With PBEsol, we obtain for Hf2ZrGeO8 [C222, no. 21] (remark: without LO-TO splitting) a highest phonon wavenumber at q = 0 (without LO–TO splitting) of 820 cm⁻¹.
Calculations on TaCuAl [I4mm, no. 107] with r2SCAN yield a bulk resistivity at room temperature of 16.0 uOhm cm.
With PBEsol, we obtain for Ti2TaRe3 [P3m1, no. 156] a ΔH_f of -0.33 eV per atom.
With SCAN+rVV10, we obtain for Sb2Se3 [C2/m, no. 12] a mean atomic volume of 27.2 Å³ per atom. In the lab, Sb2Se3 (Pnma) shows a volume of 26.92 Å³/atom (diffraction).
Calculations on Zr3TaSi4Te4 [I4mm, no. 107] with SevenNet-l3i5 (machine-learned potential) (remark: doubtful: it includes the strain energy of another functional's geometry) yield a ΔH_f of -0.71 eV per atom.
Calculations on NaSr2TlCl6 [R3, no. 146] with HSE06 yield a calculated direct band gap of 5.412 eV.
Calculations on Ca2SnO4 [Pbam, no. 55] (P = 3 GPa) with r2SCAN yield a longest Ca bond length in the first coordination shell of 2.750 Å and a volume change of -2.148 %.
Calculations on purple plague (AuAl2) [Fm-3m, no. 225] with PET-OMat-S (machine-learned potential) yield a mean atomic volume of 18.5 Å³ per atom. In experiments on it, the volume is 18.00 Å³/atom (diffraction).
Calculations on YLuNb2O8 [C2, no. 5] with r2SCAN yield a static dielectric constant ε_0 of 19.9.
With rigid-ion Morse (force field), we obtain for Ba3GeO5 [P-43m, no. 215] a wavenumber of the lowest-lying optical phonon at the Brillouin zone centre (negative if imaginary) of 45.68 cm⁻¹.
With r2SCAN, we obtain for Ca3SiO5 [P-43m, no. 215] a wavenumber of the lowest-lying optical phonon at the Brillouin zone centre (negative if imaginary) of 142.4 cm⁻¹, an average ε_∞ of 3.112, a mean long-wavelength refractive index of 1.764 and a signed birefringence (n_ε − n_ω) of 0.000. When Ca3SiO5 (alite) is measured, the refractive index is 1.718 (at 589 nm). When Ca3SiO5 (phase not stated) is measured, the size of the birefringence is 0.009.
Calculations on BiSbO3 [Pna2_1, no. 33] (+3% strain along the [100] axis, no transverse cell relaxation) with SevenNet-0 (machine-learned potential) yield an energy difference ΔE with respect to the unstrained lattice of 2.294 meV per atom and a tension-positive uniaxial stress of 1.309 GPa.
With r2SCAN+D3(BJ), we obtain for Zr3Pd2Zn [P4mm, no. 99] a ΔH_f of -0.52 eV per atom.
Calculations on BeO [P42/mnm] (+2% biaxial strain in the (110) plane, other dimensions held) with PET-OMat-S (machine-learned potential) yield an energy difference ΔE with respect to the unstrained lattice of 8.944 meV per atom and an average in-plane stress (tensile positive) of 9.388 GPa.
Calculations on ordered Ta0.5Nb0.5Mo3 [P4/mmm, no. 123] with PET-OMat-S (machine-learned potential) yield a bulk elastic modulus of 233 GPa.
With DD-PBE0, we obtain for K3AgAu2Cl6 [C2/m, no. 12] a calculated band gap of 7.29 eV.